Benchmark for RbWF6 (R-3)

### Lattice constant a
| source | value | notes |
|---|---|---|
| r²SCAN | 7.598 Å | calculated |
| expt. | 7.72 Å | powder X-ray diffraction |